DFT results

Within PBEsol+D3(BJ), Sb2STe2 (R3m) is found to have an average volume per atom of 27.0 Å^3/atom. Within GGA-PBEsol, CuPt-ordered In₀.₅Al₀.₅P (under 1 GPa pressure) is found to have a lowest ω_opt(Γ) (< 0 if imaginary) of 73.49 cm⁻¹. Within GGA-PBE, Cl₂P₂PtTi (P2/m) is found to have an average volume per atom of 20.2 Å^3/atom. Within GGA-PBEsol, a two-dimensional structure of OSe₂Y₂ (fixed Bi₂OSe₂ cell) is found to have an electron affinity χ of 4.43 eV. Within GGA-PBEsol, MgTiGeO5 (Amm2) is found to have a θD from the mean sound velocity of 630.1 K. Within PET-MAD-S 1.6 (machine-learned potential), ordered AlP₀.₅As₀.₅ (R3m) (+4.5% isotropic strain within the (0001) plane) is found to have an elastic strain energy of 42.04 meV per atom and a mean in-plane stress σ∥ (positive = tensile) of 6.534 GPa. cubic GaN (ε_[111] = +1.5%, uniaxial) was studied in GFN1-xTB (tight binding), where its average volume per atom equals 13.0 Å^3/atom. In the lab, unstrained GaN (P63mc) shows a volume of 11.52 Å³/atom (diffraction). GeSc₂Te₄ (I4̄m2) was studied in MACE-MPA-0 (machine-learned potential), where its lowest ω_opt(Γ) (< 0 if imaginary) equals -42.94 cm⁻¹. bcc Rb was studied in GGA-PBEsol, where its unit-cell edge length a equals 5.562 Å, its volumetric mass density equals 1.649 g/cm3 and its mean nearest-neighbor separation equals 4.817 Å. As measured, it has a = 5.619 Å (90 K, diffraction) and a density of 1.53 g/cm³ (cubic). Within B3LYP, GeSi₂ (Cm) (remark: doubtful: the step to a band edge, which was taken from another method's bands, may not hold here) is found to have a theoretical direct band gap of 1.492 eV. monoclinic Ag₂CO₃ (+3% isotropic strain within the (100) plane) was studied in HSE06@PBE, where its theoretical energy band gap equals 1.74 eV. As measured, unstrained Ag2CO3 (monoclinic, P21/m) has a band gap of 2.5 eV. Within PBE+D3(BJ), NbWP2Cl2 (P-6m2) is found to have a ΔHf of -0.08 eV per atom. Within CHGNet 0.3.0 (machine-learned potential), Ba2TiVS6 (P-3m1) (-0.75% biaxial strain in the (11-20) plane) is found to have an elastic strain energy of 0.463 meV per atom and a mean in-plane stress σ∥ (positive = tensile) of -0.415 GPa. Within GGA-PBEsol, BiFeO₃ (R3m) (remark: doubtful: it includes the strain energy of another functional's geometry) is found to have a ΔHf of -1.22 eV per atom. PtSnTe₄ (P3̄m1) was studied in PBE+D3(BJ), where its ΔHf equals -0.27 eV per atom. Within GGA-PBEsol, CSi3 (R3m) is found to have an average volume per atom of 14.3 Å^3/atom.